Calculated properties

formula & symmetry & case & functional & remark & result & lab value \\
\hline
WMoTe$_{4}$ & P2$_{1}$/m, No. 11 & ε_[100] = +3.6%, uniaxial & PBE+D3(BJ) & - & atomic volume 24.6 A^3/atom & - \\
ScN & P6$_{3}$/mmc, No. 194 & - & SevenNet-l3i5 (machine-learned potential) & - & formation enthalpy -1.64 eV per atom & ScN (cubic, Fm-3m): formation enthalpy -1.626 eV/atom (298 K) \\
AlB$_{3}$N$_{4}$ & Imm2, No. 44 & at 6 gigapascals & LDA & - & calculated E$_{g}$ 2.77 eV & - \\
SnCd$_{2}$Se$_{2}$Te & Immm, No. 71 & - & MACE-MPA-0 (machine-learned potential) & - & B$_{0}$ 46 GPa & - \\
ZnMg & P4/mmm, No. 123 & - & PBEsol & - & density of states within about 0.2 eV of the Fermi energy 0.319 states/eV per atom; Voigt–Reuss–Hill shear modulus 17.21 GPa; Hill-averaged Young's modulus 46.83 GPa; elastic modulus C$_{11}$ 65.39 GPa; elastic modulus C$_{12}$ 49.46 GPa; elastic modulus C$_{13}$ 54.38 GPa & - \\
AuCu$_{2}$Sn & Ama2, No. 40 & - & SevenNet-l3i5 (machine-learned potential) & doubtful: it relaxed to a cell whose proportions differ from the given one's by over 8% & formation enthalpy 0.01 eV per atom & - \\
TiVHfS$_{6}$ & - & sheet & PBEsol & - & average distance from each atom to its closest neighbor 2.389 angstrom; separation of the outermost nuclei along the surface normal 2.961 angstrom; lattice constant a 3.372 angstrom; cell parameter along the b axis 17.54 angstrom; average nearest-neighbor distance at the 6-coordinate Hf site 2.500 angstrom & - \\
Ti$_{3}$ReTe$_{8}$ & P$\bar{6}$m2, No. 187 & at 0.5 gigapascals & vdW-DF & - & atomic volume 30.4 A^3/atom & - \\
Nb3Mo3RhAl & Pmm2 & - & PET-OMat-S (machine-learned potential) & without LO-TO splitting & highest optical phonon frequency at Γ 329 cm⁻¹ & - \\
NbMoSe$_{2}$S$_{2}$ & P3m1, No. 156 & P3m1 ordered phase, 40% dissimilar pairs & LDA & - & density of states within about 0.4 eV of the Fermi energy 0.376 states/eV per atom & - \\
AuSi$_{2}$Sb$_{2}$ & C2/c, No. 15 & - & PBE & - & density of states within about 0.2 eV of the Fermi energy 0.344 states/eV per atom & - \\
MnMoP$_{2}$ & P$\bar{3}$m1, No. 164 & - & PBEsol & - & magnetic moment 0.35 Bohr magnetons per atom & - \\
KCrAs$_{2}$S$_{7}$ & C2, No. 5 & +2.4% biaxial (001) strain at constant perpendicular cell length & PBE & - & maximum spin magnetic moment on a single atom 2.839 μ_B & - \\
TaWMo$_{2}$Se$_{8}$ & Pmm2, No. 25 & biaxially strained by +1% in the (010) plane & PBE+D3(BJ) & - & atomic volume 20.4 A^3/atom & - \\
L10 IrNb & - & - & PBEsol & - & theoretical density 15.22 g/cm^3; average distance from each atom to its closest neighbor 2.783 angstrom; lattice constant a 2.843 angstrom; unit-cell parameter c 3.849 angstrom; average nearest-neighbor distance at the 12-coordinate Nb site 2.803 angstrom & density 15.2 g/cm³ (L1_0), a = 2.848, c = 3.863 Å (diffraction) \\
Cd$_{3}$S$_{2}$Se & I4/mmm, No. 139 & - & PET-MAD-S 1.6 (machine-learned potential) & - & formation enthalpy -0.71 eV per atom & - \\